First-principles data

Compound & Space group & Case & experiment & Functional & Remark & Average volume per atom [A^3/atom] \\
\hline
ScLuO$_{3}$ & #187 & - & - & r2SCAN+D3(BJ) & - & 15.8 \\
BaSr2Cd & I4/mmm & - & - & r2SCAN+SOC & - & 46.8 \\
SnPb$_{2}$CGe$_{2}$ & #119 & - & - & HSE06 & - & 26.0 \\
ZrRhPdAu & #47 & -1.6% uniaxial strain along [010] & - & HSE06 & - & 16.1 \\
Cd$_{2}$HgZnSe$_{4}$ & #8 & -1.6% biaxial strain in the (001) plane & - & PET-OMat-S (machine-learned potential) & - & 28.0 \\
Cs$_{3}$Rb$_{2}$LiSb$_{2}$ & #166 & - & - & PBEsol & - & 42.3 \\
TiPd & #129 & - & TiPd (Pm-3m): volume = 16.08 Å³/atom (diffraction) & GAM & doubtful: it relaxed to a cell whose proportions differ from the given one's by over 8% & 16.3 \\
RuRh2In3 & P4/mmm & - & - & HISS & - & 16.1 \\
ZnAgCu & P3m1 & - & - & LDA & - & 13.5 \\
SrMgGaAl$_{2}$ & #44 & - & - & LDA & - & 21.6 \\
GeSbTe$_{3}$ & #11 & at 2 GPa & - & LDA & - & 27.9 \\
RuAsTe & #14 & - & - & PBEsol & - & 19.5 \\
InAl$_{3}$Ga$_{3}$P$_{4}$Sb$_{3}$ & #8 & -3% biaxial strain in the (001) plane & - & SevenNet-0+D3(BJ) (machine-learned potential) & - & 23.3 \\
RaAl$_{2}$H$_{6}$ & #160 & - & - & r2SCAN+SOC & - & 18.2 \\
Ti$_{6}$InBi & #200 & - & - & PBEsol & - & 17.7 \\
AgCuScAlS$_{4}$ & #82 & - & - & AM05+U & - & 20.6 \\
zinc-blende mercury(II) telluride & - & at 1 GPa & HgTe (F-43m) at ambient pressure: volume = 34.01 Å³/atom (diffraction) & HSE06 & - & 34.6 \\
half-Heusler MgCuSb & #216 & - & volume = 19.55 Å³/atom (diffraction) & rSCAN & - & 19.7 \\
Cs$_{2}$PdCl$_{6}$ (cesium hexachloropalladate) & #225 & - & - & AM05 & - & 29.1 \\
GaAl$_{4}$As$_{3}$P$_{2}$ & #160 & - & - & r²SCAN & - & 21.9 \\
hexagonal iron monogermanide & #191 & -1.5% biaxial strain in the (10-10) plane & unstrained FeGe (P213): volume = 12.89 Å³/atom (diffraction) & r²SCAN & - & 14.4 \\
AgAu$_{5}$Cd$_{2}$ & #139 & - & - & PBEsol & - & 17.5 \\
ordered Cs$_{0.5}$Rb$_{1.5}$Te & #115 & - & - & SevenNet-0 (machine-learned potential) & - & 55.1 \\
ScMnCo$_{4}$ & #216 & - & - & SevenNet-0 (machine-learned potential) & - & 12.9 \\
WCo$_{5}$ & #189 & - & - & r²SCAN & - & 11.3 \\
YLuV$_{2}$O$_{8}$ & #119 & - & - & MS0 & - & 13.1 \\
In$_{3}$AlAs$_{2}$Sb$_{2}$ & #156 & +1% uniaxial strain along [0001] & - & PET-OMAD-S (machine-learned potential) & - & 30.0 \\
Rb$_{2}$PbO$_{3}$ & #36 & - & volume = 20.34 Å³/atom (diffraction) & r2SCAN+rVV10+SOC & - & 19.9 \\
AlPS$_{4}$ (aluminium thiophosphate) & #23 & - & AlPS4 (P222): volume = 23.99 Å³/atom (diffraction) & r2SCAN+D3(BJ) & - & 24.2 \\
SrCaPt$_{2}$Ga & #44 & -0.5% biaxial strain in the (010) plane & - & PBEsol & - & 21.7 \\
Ru$_{3}$WO$_{8}$ & #71 & - & - & r2SCAN+D3(BJ)-ATM & - & 10.7 \\
In4GeSb2S & I-42m & - & - & PBEsol & - & 31.0 \\